DFT results

HfTiSnO6 (space group P312) by HSE06 → calculated energy band gap 3.7 eV
Ba4ClHN2 (space group R-3m) by optPBE-vdW → calculated energy band gap 1.1 eV
Ag2LaTe4Y (space group P21) by LDA → formation energy -0.9 eV per atom
ordered PbSe0.75Te0.25 (space group Cmmm) by SevenNet-l3i5 (machine-learned potential) → volume per atom 31 Å3/atom
AuMgCu2 (space group P4/mmm) by PBEsol → intrinsic resistivity at 300 K 4 uOhm cm
CrNbHfN3 (space group Imm2) by r2SCAN → cell length a 3.084 Å, unit-cell parameter b 4.416 Å, cell parameter along the c axis 9.332 Å, mass density 9.549 g/cc, nearest-neighbor distance averaged over all atoms 2.145 Å, Nb–neighbour distance averaged over the 6 closest atoms 2.230 Å
ordered In0.4Ga0.2Al0.4P0.6Sb0.4 (space group Cm) by MACE-MPA-0 (machine-learned potential) → arithmetic mean of the Voigt and Reuss shear moduli 29.43 GPa, Hill Young's modulus E_H 76.86 GPa, maximum zone-centre phonon frequency ω_max of the modelled cell 401.4 cm^-1, ΔH_mix relative to Ga3Al2P3Sb2 (Imm2) and In3Al2P3Sb2 (Imm2) -3.257 meV per atom, Poisson's ratio (Voigt–Reuss–Hill average) 0.306, Vickers hardness predicted by an empirical model 4.443 GPa
Fe4V (space group I4/mmm) by PET-OMat-S (machine-learned potential) → lowest optical phonon frequency at Γ (imaginary shown as negative) 148.8 cm^-1
CsK4CuO2Se (space group P4/mmm) by r2SCAN+D3(BJ)-ATM → volume per atom 29 Å3/atom
RbNiPF6 (space group P3) by r2SCAN → volume per atom 17 Å3/atom
FeP2 (space group I4/mcm) by HISS (remark: without LO-TO splitting) → ω_max(Γ) 458 cm^-1
AgAuBaO4Sr (space group P-1) by OFR2 → conduction-band effective mass 0.41 m_0
Fe3Pb (space group P63/mmc) by HSE06 → DOS within ~0.2 eV of E_F 0.304 states/eV per atom, spin polarisation of the electronic states near the Fermi level -21.82 %, highest spin moment of any atom 3.111 Bohr magnetons
LaO6PbSb (space group P312), keeping the LaSnSbO6 lattice by DD-r2SCANH → calculated lowest direct band-gap energy E_dir 5.215 eV
C3VZr2 (space group P4/mmm) by HISS → DOS within ~0.4 eV of E_F 0.264 states/eV per atom
BaF4Sn (space group P4/mmm) by r2SCAN → volume per atom 18 Å3/atom
LiNbO3-type LiO3Ta, +1.6% biaxial (10-10) strain at constant perpendicular cell length by r2SCAN → strain energy 5.589 meV per atom, direction-averaged in-plane stress σ_ip (positive for tension) 5.110 GPa
Pb5Si3 (space group Amm2) by MACE-MPA-0 (machine-learned potential) → formation energy 0.3 eV per atom
monoclinic N3Na by TPSS → calculated energy band gap 4.2 eV
Hf2RuW (space group P4/mmm) by SevenNet-l3i5 (machine-learned potential) → arithmetic mean of the Voigt and Reuss shear moduli 34.55 GPa, Hill Young's modulus E_H 97.00 GPa, elastic modulus C11 232.7 GPa, elastic modulus C12 149.4 GPa, elastic modulus C13 135.8 GPa, elastic modulus C33 209.3 GPa
Co2AlSi (space group Fm-3m) by HSE06 → elastic modulus C44 125.0 GPa, highest spin moment of any atom 0.911 Bohr magnetons, Poisson's ratio (Voigt–Reuss–Hill average) 0.274, longitudinal wave speed c_L in a polycrystal 7.402 km/s, aggregate shear-wave velocity V_S 4.130 km/s, Debye temperature from elastic constants 619.6 K
AuF2 (space group Cmce) by r2SCAN+D3(BJ) → DOS within ~0.4 eV of E_F 0.387 states/eV per atom
Al3AuRu2 (space group Cmmm) by vdW-DF3-opt1 → formation energy -0.6 eV per atom
C2Sr-II by HSE06 → volume per atom 19 Å3/atom [experiment: volume 19.25 Å³/atom (diffraction)]